Relaxed structures from a DFT study of interstitial Ar in MoO3 (Pnma)

They can include metastable forms and reference structures, such as a clean host or a free molecule. Learned potentials proposed many of the starting structures, and made any amorphous part.

A periodic cell (ArMo64O192, charge +2), relaxed in r2SCAN+rVV10 with forces of up to 0.27 eV/Å left:
257
Lattice="0 0 -15.6142 13.7642 0 -7.8071 0 -14.7136 -7.8071" pbc="T T T"
Mo 12.225 -11.951 -27.651
O 10.574 -11.949 -27.468
O 8.086 -13.793 -27.407
O 12.789 -13.795 -27.388
O 12.782 -10.127 -27.357
Mo 8.315 -13.794 -25.686
O 9.975 -13.794 -25.522
O 12.472 -11.97 -25.482
O 9.976 -10.091 -25.537
O 12.489 -8.298 -25.474
O 7.796 -11.947 -25.38
O 5.99 -13.794 -25.347
Mo 12.229 -11.962 -23.754
Mo 12.256 -8.309 -23.749
Mo 12.2 -4.675 -23.746
O 10.575 -11.938 -23.596
O 10.602 -8.287 -23.587
O 10.546 -4.685 -23.598
O 8.1 -13.796 -23.501
O 12.776 -13.795 -23.454
O 8.111 -10.102 -23.508
O 8.072 -6.432 -23.511
O 12.803 -10.14 -23.439
O 12.797 -6.473 -23.432
O 12.673 -2.809 -23.441
O 5.694 -11.923 -23.328
Mo 0.876 -13.795 -23.225
Ar 3.614 -13.784 -22.957
Mo 8.327 -13.795 -21.779
Mo 8.329 -10.095 -21.785
Mo 8.298 -6.429 -21.786
O 9.986 -13.797 -21.621
O 12.446 -11.96 -21.567
O 9.988 -10.089 -21.614
O 12.485 -8.293 -21.567
O 9.956 -6.432 -21.622
O 12.466 -4.614 -21.577
O 9.948 -2.789 -21.62
O 12.408 -0.927 -21.585
O 1.188 -13.798 -21.529
O 7.811 -11.948 -21.475
O 6.019 -10.093 -21.455
O 7.782 -8.264 -21.474
O 5.926 -6.435 -21.475
O 7.748 -4.598 -21.471
O 5.969 -13.794 -21.421
O 1.127 -10.117 -21.419
O 3.759 -8.308 -21.348
O 3.857 -11.804 -21.208
Mo 5.416 -8.267 -21.164
Mo 5.518 -11.917 -21.104
Mo 12.205 -11.941 -19.844
Mo 12.247 -8.268 -19.843
Mo 12.252 -4.602 -19.847
Mo 12.222 -0.925 -19.844
O 10.552 -11.943 -19.678
O 10.593 -8.255 -19.682
O 10.6 -4.611 -19.675
O 10.572 -0.926 -19.66
O 8.104 -13.793 -19.595
O 12.761 -13.795 -19.55
O 0.854 -11.978 -19.591
O 8.093 -10.11 -19.601
O 8.065 -6.435 -19.608
O 8.082 -2.767 -19.606
O 3.028 -13.801 -19.491
O 12.762 -10.121 -19.522
O 0.859 -8.284 -19.536
O 12.798 -6.435 -19.54
O 12.779 -2.75 -19.55
O 5.762 -11.942 -19.39
O 3.032 -10.097 -19.381
O 5.62 -8.273 -19.438
O 3.048 -6.439 -19.392
O 5.614 -4.601 -19.44
Mo 1.377 -13.796 -19.311
Mo 1.379 -10.115 -19.238
Mo 1.394 -6.441 -19.228
Mo 8.309 -13.795 -17.869
Mo 8.299 -10.107 -17.876
Mo 8.294 -6.44 -17.885
Mo 8.317 -2.776 -17.884
O 9.967 -13.796 -17.691
O 9.957 -10.082 -17.703
O 12.46 -8.246 -17.659
O 9.953 -6.431 -17.729
O 12.489 -4.581 -17.667
O 9.977 -2.785 -17.729
O 12.472 -0.906 -17.675
O 1.178 -13.795 -17.552
O 5.964 -13.795 -17.551
O 7.787 -11.951 -17.553
O 12.378 -11.954 -17.63
O 5.944 -10.111 -17.555
O 7.754 -8.274 -17.573
O 5.927 -6.436 -17.566
O 7.77 -4.606 -17.571
O 5.983 -2.773 -17.578
O 7.797 -0.928 -17.575
O 3.775 -11.973 -17.467
O 1.148 -10.158 -17.512
O 1.169 -6.441 -17.503
O 1.112 -2.724 -17.502
O 3.741 -8.279 -17.428
O 3.749 -4.572 -17.423
O 3.827 -0.952 -17.429
Mo 5.43 -11.954 -17.252
Mo 5.399 -8.275 -17.258
Mo 5.408 -4.6 -17.26
Mo 5.485 -0.939 -17.251
Mo 12.115 -11.846 -15.916
Mo 12.208 -8.203 -15.938
Mo 12.257 -4.569 -15.942
Mo 12.229 -0.914 -15.947
O 10.463 -11.901 -15.76
O 10.554 -8.198 -15.783
O 10.603 -4.594 -15.779
O 10.575 -0.939 -15.79
O 8.069 -13.795 -15.694
O 0.88 -11.983 -15.656
O 8.064 -10.105 -15.697
O 8.07 -6.444 -15.704
O 8.109 -2.771 -15.702
Mo 1.424 -13.794 -15.551
O 3.078 -13.794 -15.572
O 12.699 -13.794 -15.597
O 12.683 -10.069 -15.633
O 0.877 -8.289 -15.64
O 12.801 -6.405 -15.626
O 0.844 -4.606 -15.641
O 12.802 -2.737 -15.633
O 0.67 -0.951 -15.615
O 5.62 -11.954 -15.525
O 3.058 -10.128 -15.497
O 5.615 -8.275 -15.532
O 3.055 -6.431 -15.485
O 5.633 -4.588 -15.536
O 2.985 -2.7 -15.498
O 5.697 -0.951 -15.521
Mo 1.403 -10.11 -15.338
Mo 1.401 -6.446 -15.328
Mo 1.335 -2.787 -15.337
Mo 8.293 -13.794 -13.972
Mo 8.287 -10.109 -13.973
Mo 8.297 -6.447 -13.979
Mo 8.328 -2.781 -13.978
O 9.954 -13.793 -13.812
O 12.412 -11.949 -13.779
O 9.946 -10.088 -13.81
O 12.473 -8.262 -13.769
O 9.955 -6.445 -13.815
O 12.486 -4.585 -13.76
O 9.986 -2.788 -13.807
O 12.445 -0.917 -13.76
O 1.158 -13.794 -13.696
O 5.956 -13.794 -13.664
O 7.762 -11.953 -13.667
O 5.929 -10.119 -13.66
O 7.747 -8.278 -13.664
O 5.925 -6.44 -13.668
O 7.781 -4.612 -13.668
O 7.809 -0.929 -13.666
O 1.164 -10.141 -13.616
O 1.17 -6.44 -13.604
O 1.123 -2.761 -13.61
O 6.017 -2.782 -13.648
O 3.751 -11.992 -13.51
O 3.734 -8.289 -13.526
O 3.757 -4.566 -13.54
Mo 5.414 -11.959 -13.351
Mo 5.392 -8.28 -13.358
Mo 5.414 -4.608 -13.357
O 3.855 -1.071 -13.422
Mo 5.515 -0.958 -13.301
Mo 12.254 -8.274 -12.04
Mo 12.247 -4.609 -12.037
Mo 12.204 -0.936 -12.037
Mo 1.304 -13.796 -11.851
O 10.601 -8.268 -11.872
O 10.593 -4.623 -11.877
O 10.55 -0.935 -11.873
O 0.815 -11.951 -11.767
O 8.08 -10.109 -11.798
O 8.062 -6.439 -11.802
O 8.091 -2.767 -11.794
O 0.851 -0.9 -11.783
O 0.855 -8.282 -11.727
O 12.799 -6.442 -11.732
O 0.858 -4.593 -11.728
O 12.76 -2.756 -11.715
O 2.936 -13.796 -11.588
O 5.653 -11.964 -11.631
O 3.019 -10.13 -11.573
O 5.612 -8.275 -11.634
O 3.048 -6.435 -11.586
O 5.619 -4.601 -11.63
O 3.032 -2.773 -11.577
O 5.742 -0.934 -11.584
Mo 1.365 -10.111 -11.422
Mo 1.393 -6.435 -11.422
Mo 1.378 -2.761 -11.431
Mo 8.317 -10.1 -10.076
Mo 8.293 -6.437 -10.078
Mo 8.298 -2.768 -10.069
O 0.82 -13.799 -9.861
O 9.951 -6.449 -9.925
O 12.46 -4.632 -9.852
O 9.956 -2.793 -9.898
O 5.981 -10.102 -9.771
O 7.768 -8.27 -9.764
O 5.925 -6.439 -9.759
O 7.754 -4.602 -9.765
O 12.375 -0.922 -9.824
O 1.115 -10.15 -9.695
O 1.169 -6.436 -9.696
O 5.943 -2.763 -9.748
O 1.149 -2.719 -9.704
O 7.785 -0.924 -9.749
O 3.825 -11.925 -9.624
O 3.747 -8.304 -9.616
O 3.74 -4.592 -9.622
O 3.771 -0.903 -9.65
Mo 5.407 -8.275 -9.454
Mo 5.398 -4.599 -9.451
Mo 5.483 -11.936 -9.443
Mo 5.428 -0.921 -9.444
O 2.029 -13.807 -9.118
Mo 12.114 -1.031 -8.11
O 10.461 -0.97 -7.953
O 8.064 -2.769 -7.89
O 0.683 -11.929 -7.811
O 0.847 -8.271 -7.834
O 0.878 -4.587 -7.833
O 0.88 -0.893 -7.847
O 2.991 -10.175 -7.69
O 5.632 -8.288 -7.729
O 3.057 -6.44 -7.68
O 5.614 -4.6 -7.725
O 3.058 -2.747 -7.687
O 5.623 -0.921 -7.716
Mo 1.34 -10.089 -7.531
Mo 1.402 -6.428 -7.521
Mo 1.404 -2.765 -7.53
Mo 8.288 -2.766 -6.167
O 5.931 -2.756 -5.852
O 7.763 -0.922 -5.859
O 1.172 -6.435 -5.797
O 1.163 -2.737 -5.808
O 3.735 -4.586 -5.718
O 3.752 -0.883 -5.702
Mo 5.393 -4.595 -5.55
Mo 5.415 -0.916 -5.544
O 0.814 -0.927 -3.964
O 0.854 -4.594 -3.919
O 3.019 -2.745 -3.763
O 5.654 -0.911 -3.824
Mo 1.364 -2.766 -3.615

A periodic cell (ArMo64O192, charge -2), relaxed in r2SCAN+rVV10:
257
Lattice="0 0 -15.6142 13.7642 0 -7.8071 0 -14.7136 -7.8071" pbc="T T T"
Mo 12.3 -11.965 -27.635
O 10.641 -11.945 -27.461
O 8.103 -13.774 -27.409
O 12.79 -13.82 -27.343
O 12.829 -10.136 -27.327
Mo 8.338 -13.782 -25.684
Mo 8.329 -10.113 -25.681
O 9.996 -13.791 -25.536
O 12.511 -11.985 -25.463
O 9.985 -10.121 -25.507
O 5.974 -13.773 -25.365
O 7.803 -11.946 -25.376
O 12.519 -8.287 -25.449
Mo 12.284 -11.971 -23.739
Mo 12.274 -8.288 -23.727
O 10.565 -4.618 -23.677
Mo 12.231 -4.613 -23.744
O 10.624 -11.974 -23.585
O 10.612 -8.285 -23.586
O 8.163 -13.768 -23.509
O 8.072 -10.095 -23.517
O 8.118 -6.427 -23.505
O 12.802 -13.815 -23.427
O 12.804 -10.136 -23.447
O 12.778 -6.445 -23.41
O 12.774 -2.781 -23.434
O 3.059 -13.767 -23.295
O 5.641 -11.931 -23.349
Mo 1.402 -13.799 -23.126
Mo 8.384 -13.76 -21.784
Mo 8.34 -10.104 -21.797
Mo 8.322 -6.431 -21.776
Mo 8.335 -2.743 -21.779
O 9.998 -10.157 -21.698
O 9.994 -2.716 -21.653
O 10.041 -13.763 -21.604
O 12.505 -11.98 -21.564
O 12.441 -8.351 -21.555
O 9.979 -6.456 -21.591
O 12.193 -4.607 -21.593
O 12.483 -0.95 -21.564
O 6.084 -13.742 -21.501
O 7.836 -11.931 -21.483
O 7.807 -8.27 -21.473
O 5.987 -6.424 -21.458
O 7.822 -4.585 -21.472
O 1.182 -13.807 -21.39
O 1.182 -10.14 -21.394
O 5.975 -10.108 -21.449
O 3.774 -8.267 -21.352
O 3.791 -11.995 -21.313
Mo 5.449 -11.938 -21.18
Mo 5.431 -8.263 -21.188
Mo 11.937 -4.705 -19.878
Mo 12.302 -11.986 -19.835
Mo 12.144 -8.37 -19.837
Mo 12.293 -0.938 -19.837
O 10.644 -11.953 -19.655
O 10.499 -8.61 -19.709
O 8.164 -13.76 -19.602
O 8.135 -10.115 -19.604
O 12.156 -6.52 -19.577
O 8.096 -6.439 -19.602
O 10.297 -4.433 -19.594
O 12.751 -2.839 -19.551
O 8.126 -2.725 -19.597
O 10.634 -0.955 -19.644
O 12.831 -13.817 -19.522
O 0.866 -12.006 -19.491
O 12.832 -10.17 -19.51
O 0.879 -8.312 -19.498
O 3.016 -13.959 -19.383
O 5.685 -11.969 -19.441
O 3.071 -10.161 -19.383
O 5.642 -8.265 -19.445
O 3.08 -6.449 -19.391
O 5.657 -4.593 -19.44
Mo 1.355 -13.934 -19.22
Mo 1.411 -10.18 -19.222
Mo 1.421 -6.469 -19.236
Mo 8.373 -13.766 -17.875
Mo 8.331 -10.107 -17.873
Mo 8.321 -6.435 -17.876
Mo 8.327 -2.742 -17.869
O 10.03 -13.765 -17.697
O 9.982 -10.135 -17.66
O 12.435 -8.312 -17.674
O 9.978 -6.486 -17.706
O 12.499 -11.988 -17.644
O 7.822 -11.939 -17.559
O 5.975 -10.112 -17.568
O 7.789 -8.272 -17.575
O 5.984 -6.428 -17.56
O 7.819 -4.591 -17.574
O 12.185 -4.6 -17.621
O 6.002 -2.749 -17.571
O 9.975 -2.697 -17.644
O 7.803 -0.897 -17.576
O 12.466 -0.948 -17.649
O 1.162 -13.843 -17.474
O 6.073 -13.764 -17.534
O 3.792 -11.998 -17.452
O 1.194 -10.141 -17.48
O 1.21 -6.465 -17.48
O 3.772 -8.271 -17.417
O 3.79 -4.581 -17.406
O 1.219 -2.774 -17.449
O 3.787 -0.929 -17.371
Mo 5.447 -11.94 -17.277
Mo 5.432 -8.265 -17.284
Mo 5.451 -4.585 -17.282
Mo 5.451 -0.906 -17.286
Mo 12.288 -11.966 -15.92
Mo 12.269 -8.289 -15.939
Mo 12.194 -4.616 -15.903
Mo 12.269 -0.933 -15.924
O 8.152 -13.783 -15.688
O 10.63 -11.969 -15.737
O 8.097 -10.102 -15.692
O 10.617 -8.295 -15.727
O 12.78 -6.453 -15.653
O 8.129 -6.44 -15.693
O 8.126 -2.746 -15.683
O 10.613 -0.902 -15.729
O 12.815 -13.812 -15.613
O 0.855 -11.975 -15.602
O 12.802 -10.125 -15.626
O 0.85 -8.285 -15.561
O 5.679 -8.27 -15.551
O 0.827 -4.615 -15.56
O 5.716 -4.579 -15.551
O 10.556 -4.622 -15.582
O 12.781 -2.78 -15.629
O 5.768 -0.909 -15.566
O 5.649 -11.944 -15.534
O 3.059 -10.131 -15.476
O 3.064 -6.418 -15.474
O 0.861 -0.939 -15.548
O 3.054 -13.764 -15.446
Mo 1.405 -2.779 -15.356
O 3.063 -2.773 -15.435
Mo 1.394 -13.804 -15.324
Mo 1.4 -10.122 -15.324
Mo 1.408 -6.435 -15.332
Mo 8.35 -13.785 -13.959
Mo 8.329 -10.116 -13.968
Mo 8.338 -6.447 -13.965
Mo 8.358 -2.751 -13.962
O 10.005 -13.791 -13.774
O 9.986 -10.118 -13.802
O 9.99 -6.489 -13.766
O 10.013 -2.735 -13.779
O 12.513 -11.967 -13.746
O 7.808 -11.95 -13.667
O 5.989 -10.111 -13.653
O 7.795 -8.276 -13.658
O 12.517 -8.29 -13.75
O 6.008 -6.428 -13.652
O 7.835 -4.595 -13.663
O 12.536 -4.617 -13.724
O 7.855 -0.891 -13.671
O 12.52 -0.948 -13.742
O 3.922 -0.806 -13.676
O 1.164 -13.831 -13.587
O 5.98 -13.78 -13.638
O 1.168 -10.135 -13.588
O 3.799 -8.286 -13.594
O 3.853 -4.564 -13.608
O 6.045 -2.735 -13.64
O 3.77 -11.934 -13.508
O 1.217 -6.409 -13.546
O 1.164 -2.871 -13.54
Mo 5.429 -11.943 -13.369
Mo 5.448 -8.272 -13.378
Mo 5.5 -4.581 -13.382
Mo 5.567 -0.855 -13.412
Mo 12.313 -8.295 -12.023
Mo 12.308 -4.617 -12.005
Mo 12.309 -0.941 -12.016
O 8.11 -10.111 -11.794
O 10.655 -8.306 -11.841
O 8.097 -6.428 -11.793
O 10.647 -4.61 -11.842
O 8.128 -2.744 -11.789
O 10.65 -0.922 -11.839
O 0.888 -11.962 -11.692
O 0.764 -8.234 -11.691
O 12.832 -6.459 -11.713
O 12.835 -2.776 -11.706
O 0.781 -1.004 -11.689
O 5.712 -0.833 -11.659
O 3.076 -13.814 -11.579
O 5.659 -11.937 -11.63
O 3.012 -9.994 -11.593
O 5.627 -8.273 -11.633
O 3.201 -6.75 -11.572
O 0.132 -4.867 -11.602
O 5.652 -4.574 -11.63
O 2.271 -4.471 -11.624
Mo 1.57 -6.417 -11.476
Mo 1.016 -3.181 -11.534
Ar 3.445 -2.221 -11.5
Mo 1.417 -13.79 -11.414
Mo 1.354 -10.051 -11.421
Mo 8.334 -6.438 -10.07
Mo 8.354 -2.749 -10.063
O 9.992 -6.462 -9.923
O 10.011 -2.748 -9.904
O 5.982 -10.103 -9.751
O 7.807 -8.269 -9.773
O 7.824 -4.585 -9.769
O 12.536 -4.623 -9.844
O 1.077 -2.881 -9.81
O 7.852 -0.899 -9.771
O 12.525 -0.935 -9.839
O 1.196 -13.82 -9.676
O 1.169 -10.111 -9.678
O 1.256 -6.436 -9.727
O 5.986 -6.426 -9.738
O 5.987 -2.721 -9.747
O 3.766 -11.927 -9.642
O 3.816 -4.594 -9.565
Mo 5.423 -11.94 -9.476
O 3.782 -8.302 -9.544
Mo 5.439 -8.271 -9.456
Mo 5.472 -4.584 -9.454
Mo 5.548 -0.864 -9.394
O 3.89 -0.743 -9.423
Mo 12.281 -0.93 -8.116
O 10.62 -0.9 -7.971
O 8.099 -2.742 -7.892
O 0.852 -11.962 -7.804
O 0.857 -8.286 -7.809
O 0.809 -4.612 -7.824
O 3.013 -2.78 -7.774
O 0.849 -0.95 -7.822
O 3.063 -10.132 -7.662
O 5.695 -8.268 -7.718
O 3.067 -6.41 -7.675
O 5.711 -4.572 -7.715
O 5.822 -0.904 -7.672
Mo 1.406 -6.436 -7.553
Mo 1.403 -10.12 -7.518
Mo 1.363 -2.782 -7.536
O 1.188 -6.447 -5.803
O 1.223 -2.79 -5.791
O 6 -2.745 -5.821
O 3.8 -0.94 -5.764
O 7.819 -0.904 -5.84
O 3.786 -4.573 -5.734
Mo 5.442 -4.584 -5.568
Mo 5.452 -0.908 -5.555
O 0.885 -4.612 -3.857
O 0.879 -0.937 -3.876
O 3.081 -2.765 -3.756
O 5.637 -0.902 -3.81
Mo 1.425 -2.774 -3.602

A periodic cell (ArMo64O192, charge -1, atomic moments summing to 0.9 μB), relaxed in r2SCAN+rVV10 with forces of up to 0.11 eV/Å left:
257
Lattice="0 0 -15.6142 13.7642 0 -7.8071 0 -14.7136 -7.8071" pbc="T T T"
Mo 12.304 -11.963 -27.636
O 10.645 -11.942 -27.465
O 8.098 -13.773 -27.408
O 12.796 -13.819 -27.342
O 12.839 -10.134 -27.328
Mo 8.339 -13.784 -25.684
Mo 8.33 -10.114 -25.681
O 9.997 -13.792 -25.54
O 12.518 -11.983 -25.464
O 9.986 -10.12 -25.509
O 5.965 -13.774 -25.373
O 7.798 -11.947 -25.372
O 12.531 -8.284 -25.45
Mo 12.29 -11.97 -23.74
Mo 12.283 -8.285 -23.729
O 10.574 -4.616 -23.678
Mo 12.24 -4.611 -23.745
O 10.63 -11.973 -23.588
O 10.621 -8.281 -23.591
O 8.162 -13.769 -23.509
O 8.065 -10.094 -23.518
O 8.113 -6.427 -23.505
O 12.809 -13.814 -23.428
O 12.815 -10.134 -23.446
O 12.791 -6.442 -23.409
O 12.787 -2.78 -23.428
O 3.062 -13.762 -23.291
O 5.643 -11.93 -23.347
Mo 1.405 -13.796 -23.121
Mo 8.388 -13.761 -21.785
Mo 8.34 -10.104 -21.798
Mo 8.32 -6.431 -21.777
Mo 8.333 -2.743 -21.779
O 9.997 -10.158 -21.705
O 9.991 -2.716 -21.654
O 10.044 -13.763 -21.608
O 12.512 -11.978 -21.564
O 12.448 -8.348 -21.556
O 9.976 -6.456 -21.596
O 12.201 -4.608 -21.591
O 12.491 -0.95 -21.564
O 6.08 -13.743 -21.512
O 7.833 -11.931 -21.481
O 5.964 -10.109 -21.457
O 7.799 -8.27 -21.471
O 5.973 -6.425 -21.469
O 7.813 -4.585 -21.468
O 1.183 -13.806 -21.39
O 1.186 -10.137 -21.395
O 3.797 -12 -21.308
O 3.776 -8.27 -21.349
Mo 5.454 -11.941 -21.167
Mo 5.431 -8.265 -21.173
Mo 11.94 -4.705 -19.877
Mo 12.308 -11.984 -19.837
Mo 12.144 -8.369 -19.839
Mo 12.295 -0.937 -19.838
O 10.65 -11.95 -19.658
O 10.499 -8.609 -19.717
O 8.166 -13.76 -19.602
O 8.131 -10.115 -19.604
O 12.159 -6.52 -19.573
O 8.09 -6.441 -19.602
O 10.298 -4.435 -19.599
O 8.12 -2.729 -19.596
O 10.636 -0.954 -19.649
O 12.841 -13.814 -19.52
O 0.874 -12.004 -19.491
O 12.84 -10.166 -19.511
O 0.89 -8.307 -19.503
O 12.757 -2.84 -19.55
O 3.016 -13.958 -19.381
O 5.693 -11.971 -19.439
O 3.073 -10.166 -19.381
O 5.643 -8.266 -19.441
O 3.083 -6.45 -19.388
O 5.657 -4.595 -19.436
Mo 1.356 -13.937 -19.213
Mo 1.413 -10.181 -19.216
Mo 1.424 -6.467 -19.223
Mo 8.379 -13.766 -17.875
Mo 8.331 -10.107 -17.874
Mo 8.319 -6.435 -17.876
Mo 8.327 -2.743 -17.869
O 10.034 -13.762 -17.698
O 9.981 -10.133 -17.664
O 12.442 -8.31 -17.677
O 9.975 -6.487 -17.709
O 12.472 -0.95 -17.65
O 12.504 -11.984 -17.643
O 7.819 -11.94 -17.555
O 5.964 -10.115 -17.577
O 7.78 -8.273 -17.572
O 5.971 -6.43 -17.567
O 7.811 -4.592 -17.57
O 12.187 -4.595 -17.619
O 5.99 -2.749 -17.581
O 9.974 -2.697 -17.649
O 7.797 -0.898 -17.574
O 1.165 -13.841 -17.472
O 6.07 -13.764 -17.542
O 1.197 -10.135 -17.478
O 1.215 -6.46 -17.477
O 3.799 -12.009 -17.449
O 3.773 -8.274 -17.412
O 3.79 -4.58 -17.398
O 1.217 -2.77 -17.448
O 3.787 -0.924 -17.361
Mo 5.452 -11.944 -17.263
Mo 5.432 -8.267 -17.269
Mo 5.45 -4.584 -17.266
Mo 5.45 -0.907 -17.272
Mo 12.291 -11.964 -15.921
Mo 12.276 -8.286 -15.942
Mo 12.199 -4.613 -15.902
Mo 12.275 -0.931 -15.925
O 8.151 -13.787 -15.686
O 10.633 -11.967 -15.739
O 8.094 -10.103 -15.691
O 10.623 -8.295 -15.73
O 8.126 -6.441 -15.693
O 12.789 -6.45 -15.654
O 8.124 -2.747 -15.683
O 10.619 -0.903 -15.731
O 12.824 -13.81 -15.613
O 0.865 -11.973 -15.605
O 12.812 -10.123 -15.626
O 0.865 -8.279 -15.562
O 0.841 -4.61 -15.567
O 10.56 -4.621 -15.58
O 12.793 -2.778 -15.626
O 0.871 -0.94 -15.554
O 5.772 -0.91 -15.563
O 5.652 -11.945 -15.53
O 3.066 -10.136 -15.475
O 5.682 -8.271 -15.547
O 3.072 -6.42 -15.47
O 5.72 -4.577 -15.546
O 3.058 -13.763 -15.441
O 3.07 -2.767 -15.434
Mo 1.399 -13.803 -15.319
Mo 1.406 -10.121 -15.32
Mo 1.416 -6.432 -15.317
Mo 1.412 -2.776 -15.335
Mo 8.352 -13.786 -13.958
Mo 8.329 -10.116 -13.968
Mo 8.339 -6.449 -13.966
Mo 8.36 -2.753 -13.962
O 10.007 -13.792 -13.773
O 9.986 -10.114 -13.805
O 12.524 -8.287 -13.751
O 9.991 -6.492 -13.768
O 10.015 -2.734 -13.782
O 7.803 -11.951 -13.665
O 12.521 -11.966 -13.747
O 5.981 -10.112 -13.661
O 7.789 -8.276 -13.655
O 5.998 -6.428 -13.66
O 7.831 -4.596 -13.66
O 12.544 -4.615 -13.724
O 7.854 -0.891 -13.667
O 12.524 -0.944 -13.742
O 3.931 -0.807 -13.67
O 1.166 -13.831 -13.587
O 5.971 -13.781 -13.647
O 1.173 -10.131 -13.587
O 3.801 -8.286 -13.588
O 3.858 -4.56 -13.603
O 6.042 -2.735 -13.645
O 3.776 -11.936 -13.504
O 1.225 -6.397 -13.544
O 1.177 -2.861 -13.536
Mo 5.433 -11.944 -13.356
Mo 5.45 -8.272 -13.364
Mo 5.503 -4.581 -13.368
Mo 5.575 -0.856 -13.398
Mo 12.319 -8.292 -12.025
Mo 12.313 -4.614 -12.005
Mo 12.313 -0.938 -12.017
O 8.107 -10.112 -11.793
O 10.662 -8.305 -11.843
O 8.094 -6.427 -11.793
O 10.652 -4.611 -11.846
O 8.128 -2.746 -11.788
O 10.655 -0.92 -11.84
O 0.9 -11.96 -11.693
O 0.779 -8.227 -11.697
O 12.841 -6.456 -11.711
O 12.843 -2.773 -11.706
O 0.789 -1.005 -11.691
O 5.72 -0.83 -11.655
O 3.08 -13.815 -11.582
O 5.665 -11.936 -11.627
O 3.019 -9.994 -11.593
O 5.632 -8.273 -11.63
O 3.21 -6.744 -11.566
O 0.137 -4.868 -11.596
O 5.656 -4.575 -11.625
O 2.274 -4.465 -11.621
Mo 1.577 -6.417 -11.463
Mo 1.016 -3.181 -11.519
Ar 3.449 -2.214 -11.494
Mo 1.421 -13.788 -11.41
Mo 1.361 -10.049 -11.418
Mo 8.336 -6.438 -10.071
Mo 8.359 -2.75 -10.065
O 9.993 -6.462 -9.927
O 10.015 -2.752 -9.908
O 5.974 -10.102 -9.761
O 7.805 -8.268 -9.77
O 7.82 -4.585 -9.764
O 12.544 -4.618 -9.845
O 1.077 -2.876 -9.805
O 5.978 -2.722 -9.757
O 7.852 -0.9 -9.768
O 12.532 -0.935 -9.838
O 1.201 -13.823 -9.677
O 1.175 -10.103 -9.68
O 1.268 -6.433 -9.723
O 5.978 -6.426 -9.747
O 3.771 -11.93 -9.643
O 3.821 -4.592 -9.56
Mo 5.426 -11.942 -9.464
O 3.788 -8.301 -9.541
Mo 5.444 -8.272 -9.443
Mo 5.475 -4.583 -9.44
Mo 5.553 -0.865 -9.382
O 3.897 -0.735 -9.418
Mo 12.286 -0.929 -8.116
O 10.626 -0.902 -7.972
O 8.094 -2.741 -7.892
O 0.862 -11.96 -7.811
O 0.868 -8.281 -7.812
O 0.823 -4.61 -7.83
O 3.019 -2.774 -7.776
O 0.86 -0.948 -7.827
O 3.067 -10.136 -7.661
O 5.698 -8.269 -7.715
O 3.072 -6.41 -7.666
O 5.717 -4.571 -7.711
O 5.832 -0.905 -7.669
Mo 1.407 -10.118 -7.514
Mo 1.411 -6.433 -7.54
Mo 1.369 -2.779 -7.526
O 1.19 -6.441 -5.799
O 1.232 -2.786 -5.789
O 5.99 -2.745 -5.828
O 3.801 -0.938 -5.765
O 7.813 -0.904 -5.832
O 3.788 -4.565 -5.73
Mo 5.442 -4.583 -5.553
Mo 5.45 -0.907 -5.542
O 0.895 -4.608 -3.865
O 0.887 -0.937 -3.885
O 5.631 -0.9 -3.807
O 3.085 -2.759 -3.746
Mo 1.428 -2.77 -3.587
